Simulation summary

crystal  space group  system  functional  result  experiment
LaTa3O9  C2/m  +0.8% uniaxial deformation along [001]  DFT (PBEsol)  lattice parameter a 16.67 Å; lattice constant b 5.530 Å; cell length c 9.750 Å; D_calc 7.495 g cm⁻³; mean nearest-neighbour distance 2.001 Å; min. La–1NN distance 2.595 Å  -
hexagonal boron nitride  -  biaxially strained by -0.75% in the (0001) plane  rev-vdW-DF2  lattice parameter a 2.491 Å; cell length c 6.540 Å; D_calc 2.345 g cm⁻³; mean nearest-neighbour distance 1.438 Å; min. N–1NN distance 1.438 Å; longest center-to-vertex distance in the N coordination polyhedron 1.438 Å  unstrained BN (h-BN, P63/mmc): a = 2.504, c = 6.66 Å (298 K, X-ray structural analysis); unstrained BN (hexagonal, P63/mmc): density 2.29 g/cm³ (specific gravity, displacement)
Li2TaNbO6  R-3  under 9 GPa pressure  DFT (PBE)  lattice parameter a 5.102 Å; cell length c 13.66 Å; D_calc 6.208 g cm⁻³; mean nearest-neighbour distance 1.938 Å; min. Li–1NN distance 1.928 Å; longest center-to-vertex distance in the Li coordination polyhedron 1.928 Å  -
CoPd3Ni2  C2/m  -  DFT-LDA  lattice parameter a 13.46 Å; lattice constant b 2.627 Å; cell length c 4.413 Å; D_calc 11.08 g cm⁻³; mean nearest-neighbour distance 2.554 Å; lattice angle β of the conventional cell 107.8 °  -
MnPt5Ni6  P4/mmm  biaxially strained by +2% in the (001) plane  DFT (r2SCAN)  lattice parameter a 2.771 Å; cell length c 20.46 Å; D_calc 14.61 g cm⁻³; mean nearest-neighbour distance 2.582 Å; min. Pt–1NN distance 2.599 Å; longest center-to-vertex distance in the Pt coordination polyhedron 2.771 Å  -
Bi4NiGa7O18  P2  -  PBE+U  lattice parameter a 7.965 Å; lattice constant b 5.976 Å; cell length c 8.507 Å; lattice angle β of the conventional cell 90.70 °  -
NiAs-type MoN  P63/mmc  +0.75% uniaxial strain along [1-100]  DFT (PBEsol)  lattice parameter a 2.843 Å; cell length c 5.626 Å; D_calc 9.320 g cm⁻³; mean nearest-neighbour distance 2.158 Å; min. Mo–1NN distance 2.158 Å; longest center-to-vertex distance in the Mo coordination polyhedron 2.160 Å  unstrained MoN (hexagonal): density 9.2 g/cm³ (298 K)
PtPdSi2  Cc  +1% biaxial strain in the (010) plane  DFT (PBE)  lattice parameter a 7.172 Å; lattice constant b 12.03 Å; cell length c 5.696 Å; D_calc 9.667 g cm⁻³; mean nearest-neighbour distance 2.454 Å; min. Si–1NN distance 2.435 Å  -
InGaSe2  Cm  -  rev-vdW-DF2  lattice parameter a 33.55 Å; lattice constant b 3.914 Å; cell length c 6.789 Å; D_calc 5.211 g cm⁻³; mean nearest-neighbour distance 2.551 Å; lattice angle β of the conventional cell 101.7 °  -
PbHfO3  Pbam  +1% uniaxial strain along [010]  DFT (PBE)  lattice parameter a 5.879 Å; lattice constant b 11.89 Å; cell length c 8.217 Å; D_calc 10.03 g cm⁻³; mean nearest-neighbour distance 2.167 Å; min. Hf–1NN distance 2.051 Å  PbHfO3 (Pbam): a = 5.856, b = 11.729, c = 8.212 Å (100 K, diffraction, on the paper's own axes)
InAgBr2  R3m  under 2 GPa pressure  DFT (PBEsol)  lattice parameter a 3.925 Å; cell length c 26.96 Å; D_calc 5.296 g cm⁻³; mean nearest-neighbour distance 2.678 Å; min. Ag–1NN distance 2.550 Å; longest center-to-vertex distance in the Ag coordination polyhedron 2.632 Å  -
Ag3Cu3In2  Pmm2  -1% uniaxial deformation along [100]  DFT (PBEsol)  lattice parameter a 2.883 Å; lattice constant b 8.520 Å; cell length c 5.376 Å; D_calc 9.353 g cm⁻³; mean nearest-neighbour distance 2.652 Å; min. Ag–1NN distance 2.604 Å  -
Ti2MnOs  Fm-3m  under 4.5 GPa pressure  DFT (PBE)  lattice parameter a 6.049 Å; D_calc 10.23 g cm⁻³; mean nearest-neighbour distance 2.619 Å; min. Mn–1NN distance 2.619 Å; longest center-to-vertex distance in the Mn coordination polyhedron 2.619 Å; ΔV/V0 -2.062 %  -
nickel bromide  P-3m1  -  rev-vdW-DF2  lattice parameter a 3.650 Å; cell length c 6.028 Å; D_calc 5.217 g cm⁻³; mean nearest-neighbour distance 2.533 Å  NiBr2 (hexagonal): density 5.1 g/cm³ (298 K)
K2CaFeF7  Imma  -  PBE+U  lattice parameter a 7.950 Å; lattice constant b 11.21 Å; cell length c 8.301 Å  -
hexagonal GST  P-3m1  under 1.5 GPa pressure  rev-vdW-DF2  lattice parameter a 4.238 Å; cell length c 16.84 Å; D_calc 6.511 g cm⁻³; mean nearest-neighbour distance 2.978 Å; min. Te–1NN distance 2.957 Å; longest center-to-vertex distance in the Te coordination polyhedron 3.168 Å  Ge2Sb2Te5 (hexagonal, P-3m1) at ambient pressure: a = 4.225, c = 17.239 Å; Ge2Sb2Te5 (trigonal, P-3m1) at ambient pressure: density 6.441 g/cm³ (X-ray density)
rubidium tin bromide  Pm-3m  biaxially strained by +1% in the (111) plane  DFT (PBE)  lattice parameter a 5.893 Å; D_calc 3.603 g cm⁻³; mean nearest-neighbour distance 3.184 Å; min. Rb–1NN distance 4.134 Å; longest center-to-vertex distance in the Rb coordination polyhedron 4.199 Å; lattice strain perpendicular to the (111) planes -1.331 %  -
HfCoNiSi2  I-4m2  -  DFT (PBEsol)  lattice parameter a 3.696 Å; cell length c 9.655 Å; D_calc 8.869 g cm⁻³; mean nearest-neighbour distance 2.362 Å; min. Si–1NN distance 2.239 Å; longest center-to-vertex distance in the Si coordination polyhedron 2.300 Å  -
CsZnMnF6  Imma  -  PBE+U  lattice parameter a 7.300 Å; lattice constant b 7.820 Å; cell length c 10.45 Å  -
SnGeSi2O8  C2  +0.8% uniaxial deformation along [100]  DFT (r2SCAN)  lattice parameter a 7.173 Å; lattice constant b 7.075 Å; cell length c 7.178 Å; D_calc 3.424 g cm⁻³; mean nearest-neighbour distance 1.660 Å; min. Si–1NN distance 1.623 Å  -
SnGeSi4N8  Pm  -3% uniaxial deformation along [001]  DFT (PBEsol)  lattice parameter a 7.763 Å; lattice constant b 3.024 Å; cell length c 7.664 Å; D_calc 4.310 g cm⁻³; mean nearest-neighbour distance 1.756 Å; min. N–1NN distance 1.688 Å  -
YScAlN3  P2/c  under 5 GPa pressure  DFT (PBEsol)  lattice parameter a 7.694 Å; lattice constant b 6.287 Å; cell length c 5.483 Å; D_calc 5.081 g cm⁻³; mean nearest-neighbour distance 2.154 Å; min. Al–1NN distance 2.045 Å  -
Sc2Co17B3  R-3m  -  DFT (PBE)  lattice parameter a 8.446 Å; cell length c 12.27 Å  -
WMoTe4  Pmma  -1% uniaxial strain along [001]  rVV10  lattice parameter a 14.27 Å; lattice constant b 3.607 Å; cell length c 6.172 Å; D_calc 8.262 g cm⁻³; mean nearest-neighbour distance 2.759 Å; min. Mo–1NN distance 2.760 Å  -
In2AlN3  P-3m1  +1.2% uniaxial strain along [11-20]  DFT (PBEsol)  lattice parameter a 3.146 Å; cell length c 15.57 Å; D_calc 7.373 g cm⁻³; mean nearest-neighbour distance 2.201 Å; min. N–1NN distance 2.099 Å; longest center-to-vertex distance in the N coordination polyhedron 2.321 Å  -
LaYAl2O6  I-42m  at 12 GPa  DFT (PBEsol)  lattice parameter a 5.167 Å; cell length c 7.451 Å; D_calc 6.307 g cm⁻³; mean nearest-neighbour distance 1.965 Å; min. Y–1NN distance 2.294 Å; longest center-to-vertex distance in the Y coordination polyhedron 2.294 Å  -
LiAgFe2O4  Imma  -  PBE+U  lattice parameter a 6.165 Å; lattice constant b 6.349 Å; cell length c 8.885 Å  -
CoAl2  P-3m1  -  DFT (PBEsol)  lattice parameter a 2.753 Å; cell length c 6.066 Å; D_calc 4.708 g cm⁻³; mean nearest-neighbour distance 2.428 Å  -
HfCo3B2  R-3m  -  DFT (PBE)  lattice parameter a 8.350 Å; cell length c 9.040 Å  a = 8.382, c = 9.114 Å (polycrystal, powder XRD)
Ti2MnFe  P4/mmm  biaxially strained by +0.75% in the (001) plane  DFT (PBE)  lattice parameter a 2.989 Å; cell length c 5.922 Å; D_calc 6.480 g cm⁻³; mean nearest-neighbour distance 2.581 Å; min. Fe–1NN distance 2.581 Å; longest center-to-vertex distance in the Fe coordination polyhedron 2.581 Å  -
alpha-Ta2C  P-3m1  -1% biaxial strain in the (0001) plane  DFT (PBEsol)  lattice parameter a 3.067 Å; cell length c 4.953 Å; D_calc 15.39 g cm⁻³; mean nearest-neighbour distance 2.171 Å; min. Ta–1NN distance 2.171 Å; longest center-to-vertex distance in the Ta coordination polyhedron 2.171 Å  unstrained Ta2C (P-3m1): density 15.1 g/cm³ (298 K); unstrained Ta2C (anti-CdI2 type, P-3m1): a = 3.104, c = 4.939 Å (neutron powder diffraction)
Ti2TaVSi4  Pmmm  -  DFT (PBEsol)  lattice parameter a 3.483 Å; lattice constant b 4.321 Å; cell length c 7.483 Å; D_calc 6.489 g cm⁻³; mean nearest-neighbour distance 2.536 Å; min. Ta–1NN distance 2.613 Å  -